At the WC level, TaRuCuCo (space group Pmmm) (at 7.5 GPa) shows a net magnetization of 0.15 μ_B/atom.

At the DFT (LDA) level, scandium thiophosphate (space group I-4) (remark: without LO-TO splitting) shows a highest optical phonon frequency at Γ of 541 1/cm.

At the GFN1-xTB (tight binding) level, a nanosheet of ordered W0.5Mo0.5S2 (+0.75% biaxial strain in its plane) shows a strain energy of 1.300 meV/atom and an average in-plane stress σ2D (+ tensile, − compressive) of 0.896 N/m.

At the DFT (LDA) level, magnesium silicon phosphide (space group Pna21) shows a volume of 20.5 A^3/atom. Measurements on MgSiP2 (I-42d) find a volume of 20.65 Å³/atom (diffraction).

At the DFT-PBEsol level, NbTi3Si4 (space group Pmmm) (+2.4% biaxial strain in the (001) plane, other dimensions held) shows an electronic density of states near the Fermi level (within about 0.2 eV) of 0.636 states/eV per atom, a strain energy of 14.02 meV/atom and an average in-plane stress (tensile positive) of 6.405 GPa.

At the PET-MAD-S 1.6 (machine-learned potential) level, CsTlIF2 (space group Imm2) shows a formation energy per atom of -1.97 eV/atom.

According to revPBE+D3(BJ), sodium carbonate (space group C2/m) has a volume of 11.4 A^3/atom. Experimentally, it has a volume of 11.39 Å³/atom (110 K, diffraction).

At the LAK level, RuPdNi2Ge4 (space group Pm) (remark: doubtful: it includes the strain energy of another functional's geometry) shows a formation energy per atom of -0.19 eV/atom.

At the PBE+U level, LaMn5Co2O12 (space group C2/m) shows a net magnetization of 1.20 μ_B/atom.

At the DFT-PBE level, alpha-silicon nitride (+0.8% biaxial strain in the (10-10) plane) shows a conduction-band effective mass of 0.58 mₑ. Measurements on Si3N4 (amorphous) find an electron mass of 0.5 m_e (film, approximate value).

At the MACE-MPA-0 (machine-learned potential) level, MoAl2 (space group I4/mmm) (remark: doubtful: the cell is unstable against strain in DFT) shows a C11 of 103.2 GPa, a C12 of 192.4 GPa, a C13 of 114.7 GPa, a C33 of 246.0 GPa and a C44 of 83.17 GPa.

At the PBE+U level, Ba3IrCr2O9 (space group P63/mmc) shows a formation energy per atom of -2.46 eV/atom.

According to DFT (r2SCAN), TaCu (space group P4/nmm) (remark: doubtful: it includes the strain energy of another functional's geometry) has a formation energy per atom of 0.16 eV/atom.

According to rev-vdW-DF2, germanium difluoride (space group Pnma) (+1.5% uniaxial strain along [010]) has a strain energy of 0.253 meV/atom and a uniaxial tensile stress (negative in compression) of 0.660 GPa.

At the DFT-PBEsol level, a sheet of NiO (-2.4% uniaxial strain in its plane, at right angles to a shortest lattice vector) shows an electron work function of 4.94 eV.

At the DFT-PBE level, ordered In0.5Ga0.5Sb (space group Pmc21) shows a volume of 33.2 A^3/atom.